Calculated properties

MACE-MPA-0 (machine-learned potential) run on tetragonal HfSnSe4 (I-4, tetragonal) finished: volume = 32 Å³/atom
DFT (LDA) run on CsCl-type AlRu finished: volume = 13 Å³/atom; vs measured: volume = 13.39 Å³/atom (diffraction)
DFT (PBEsol) run on MgSnN2 (P3m1) finished: volume = 14 Å³/atom
Stillinger-Weber (force field) run on trigonal ordered Cd0.5Zn0.5S0.75Se0.25 (P3m1, trigonal), (0001)-plane biaxial strain: +0.5% finished: volume = 23 Å³/atom
PET-OMAD-S (machine-learned potential) run on orthorhombic ordered Mg0.5Zn0.5F2 (Cmmm, orthorhombic), (001)-plane biaxial strain: -0.75% finished: volume = 11 Å³/atom
PET-OMat-S (machine-learned potential) run on cubic NiPtCu6 (Fm-3m, cubic) finished: volume = 12 Å³/atom
DFT (PBE) run on rhombohedral ScBiGa2O6 (R3, rhombohedral) finished: volume = 12 Å³/atom
DFT (PBEsol) run on Ge2N2O (Cmc21) finished: volume = 14 Å³/atom; vs measured: volume = 13.68 Å³/atom (diffraction)
DFT (r2SCAN) run on monoclinic As3Sb (Pm, monoclinic) finished: volume = 25 Å³/atom
DFT (PBEsol) run on hexagonal Li2MgPb (P63/mmc, hexagonal) finished: volume = 22 Å³/atom; vs measured: Li2MgPb (Fm-3m): volume = 19.49 Å³/atom (diffraction)
DFT (r2SCAN) run on KScHf2O6 (Amm2) finished: volume = 14 Å³/atom
PET-MAD-S 1.6+D3(BJ) (machine-learned potential) run on Janus SnSSe (P3m1, trigonal), (0001)-plane biaxial strain: +1.5% finished: volume = 25 Å³/atom
PET-OMAD-S (machine-learned potential) run on rhombohedral ordered Ge0.5Si0.5C (R3m, rhombohedral), (11-20)-plane biaxial strain: +0.5% finished: volume = 11 Å³/atom
DFT (PBEsol) run on Pd3P (Pnma), +0.8% uniaxial strain along [010] finished: volume = 14 Å³/atom; vs measured: unstrained Pd3P (Pnma): volume = 14.35 Å³/atom (diffraction)
DFT (PBE) run on trigonal Sn4Ge2SeTe5 (P3m1, trigonal), (0001)-plane biaxial strain: +1.5% finished: volume = 31 Å³/atom
DFT (PBE) run on SiGe (Amm2) finished: volume = 22 Å³/atom
DFT (PBE) run on rock-salt AlAs (Fm-3m) finished: volume = 19 Å³/atom; vs measured: AlAs (F-43m): volume = 22.67 Å³/atom (diffraction)
DFT (PBEsol) run on monoclinic Zr2Ta3C5 (C2/m, monoclinic), (001)-plane biaxial strain: +1.5% finished: volume = 12 Å³/atom
PET-OMat-S+D3(BJ) (machine-learned potential) run on cubic CsKMnH6 (F-43m, cubic) finished: volume = 17 Å³/atom
PET-OMAD-S (machine-learned potential) run on orthorhombic ordered Mg0.5Cd0.5WO3 (Pmn21, orthorhombic), (010)-plane biaxial strain: -1.2% finished: volume = 11 Å³/atom
DFT (PBE) run on monoclinic ordered PtGe0.5Si0.5 (P21/m, monoclinic) finished: volume = 16 Å³/atom
PET-OMat-S (machine-learned potential) run on hexagonal TaWCo6 (P-6m2, hexagonal), uniaxial strain ε = -1% along [0001] finished: volume = 12 Å³/atom
revPBE run on cubic NiFe (Pm-3m, cubic), at 2.5 GPa finished: volume = 12 Å³/atom; vs measured: NiFe (P4/mmm) at ambient pressure: volume = 11.49 Å³/atom (diffraction)
PET-OMAD-S (machine-learned potential) run on monoclinic ordered Ge0.5Si0.5O2 (P21/c, monoclinic) finished: volume = 9 Å³/atom